First-principles data

- MnScS3 [Pnma, orthorhombic]: DFT-r2SCAN volume 18.1 Å³/atom
- Ge3Bi2Se3Te3 [R3m]: rev-vdW-DF2 volume 28.1 Å³/atom
- SnHgS [Cmcm, orthorhombic]: r²SCAN+rVV10 volume 26.4 Å³/atom
- SnNbHf2S8 [P2/m, monoclinic], -1% axial strain in the [001] direction: r²SCAN+D3(BJ) volume 21.7 Å³/atom
- ordered YAs0.5Sb0.5 [P3m1, trigonal], 3 GPa: SOGGA volume 25.3 Å³/atom
- C4H8I4Sn [P-421c], +1.5% biaxial strain in the (110) plane: HSE06+D3 volume 20.1 Å³/atom [experiment: unstrained C4H8I4Sn (P-421c): volume = 19.25 Å³/atom (298 K, diffraction)]
- orthorhombic tridymite (SiO2) [C222_1, orthorhombic], +2% axial strain in the [100] direction: MS-B86bl volume 16.5 Å³/atom [experiment: unstrained SiO2 (C2221): volume = 15.08 Å³/atom (diffraction)]
- ordered Zr3Ge0.5Si0.5 [P-6m2, hexagonal]: PET-OMAD-S (machine-learned potential) volume 19.5 Å³/atom